First-principles data

compound, space group, system, theory, volume [Å3/atom], lab value
MoWV8, P4/m, 1 + 1 superlattice, DFT (r2SCAN), 13.8, -
HfIn3, I4/mmm, -, DFT-PBEsol, 21.4, -
B2 FeV, -, -, DFT-PBEsol, 11.4, volume 12.32 Å³/atom (diffraction)
VMoC2, P3m1, 4 + 4 superlattice, DFT-PBEsol, 9.7, -
rock-salt YN, Fm-3m, -, PET-OMat-S (machine-learned potential), 14.7, volume 14.50 Å³/atom (diffraction)
Hf2Ti2In, Pmmn, 2 + 2 superlattice, DFT-PBEsol, 19.5, -
Co2Cu, I4/mmm, -, EAM (force field), 11.4, -
Y5P, No. 166, -, DFT (r2SCAN), 31.2, -
Pt4La, No. 139, -, LDA+SOC, 18.2, -
YSrO2I, No. 107, -, DFT (r2SCAN), 22.7, -
TaSi2, I4/mmm, -, rMS-RPBEl, 14.5, TaSi2 (P6422): volume 14.47 Å³/atom (diffraction)
Pd4TeS, P-6m2, 1 + 1 superlattice, DFT (LDA), 16.8, -
In2Ni, No. 140, -, vdW-DF3-opt1, 18.3, -
CdSe, Fm-3m, -, DFT (LDA), 21.5, CdSe (P63mc): volume 28.05 Å³/atom (diffraction)
HgAgNi8Hf2, No. 115, superlattice period 1 + 1, DFT-PBEsol, 12.8, -
SnZr3, No. 194, -, DFT-PBEsol, 21.4, SnZr3 (Pm-3n): volume 22.31 Å³/atom (diffraction)
Zn2SeS, No. 129, superlattice period 2 + 2, hybrid DFT (HSE06), 17.7, -
LaRu2AsSi, I4mm, -, MACE-MPA-0 (machine-learned potential), 18.3, -
Nb2KCsN4, No. 216, -, DFT-PBEsol, 21.4, -
Y3PSbAs, No. 59, superlattice period 2 + 2, DFT-PBEsol, 24.7, -
trititanium aluminide, No. 194, -, DFT-PBEsol, 16.1, "volume 16.72 Å³/atom (300 K, diffraction)"
TaSeS, No. 8, -, HSE06+D3(BJ), 19.4, -
Pd2V, No. 71, -, SevenNet-l3i5 (machine-learned potential), 14.5, volume 14.18 Å³/atom (diffraction)
Ag4Y2AlLa, No. 129, superlattice period 2 + 2, DFT (r2SCAN), 22.8, -